Calculated properties

[r2SCAN+rVV10] sodium silver copper bromide (Na2AgCuBr6) (space group P1): magnetization M = 0.00 Bohr magnetons per atom
[DFT-r2SCAN] niobium nickel antimonide (NbNi12Sb3) (space group P4/mmm): magnetization M = 0.00 Bohr magnetons per atom
[DFT-r2SCAN] thorium vanadium nitride (Th3VN6) (space group Cmc2_1): magnetization M = 0.10 Bohr magnetons per atom
[DFT-r2SCAN] Ta5Nb2V (space group Pbam): magnetization M = 0.00 Bohr magnetons per atom
[DFT-r2SCAN] calcium cobalt neptunium nitride (CaCoNp2N4) (space group Cmcm): magnetization M = 0.38 Bohr magnetons per atom
[DFT-r2SCAN] intermetallic Fe3Co (space group P-1): magnetization M = 2.45 Bohr magnetons per atom [experiment: Fe0.75Co0.25 (alloy, Im-3m): saturation moment per atom = 2.45 μB (magnetization)]
[r2SCAN+U] Na2PuBr2Cl4 (space group C2/m): magnetization M = 0.44 Bohr magnetons per atom
[r2SCAN+rVV10] diaboleite (Pb2Cu(OH)4Cl2): magnetization M = 0.00 Bohr magnetons per atom
[DFT-r2SCAN] intermetallic Y2MgRu2 (space group P4/mbm): magnetization M = 0.06 Bohr magnetons per atom
[DFT-r2SCAN] intermetallic Ca3MgNi14 (space group R3m): magnetization M = 0.35 Bohr magnetons per atom
[DFT-r2SCAN] potassium lithium neptunium oxide (K4LiNp3O12) (space group Im-3m): magnetization M = 0.00 Bohr magnetons per atom
[DFT-r2SCAN] barium silver indium oxide (Ba4AgInO) (space group Cmcm): magnetization M = 0.03 Bohr magnetons per atom